Calculated properties

Experimentally, RuSi (P213) has a band gap of 0.31 eV (activated resistivity). At the HSE06 level, FeSi-type RuSi in P2_13, cubic shows a calculated largest Eg near the Fermi energy of 0.761 eV and a calculated E_LUMO − E_HOMO of 0.761 eV.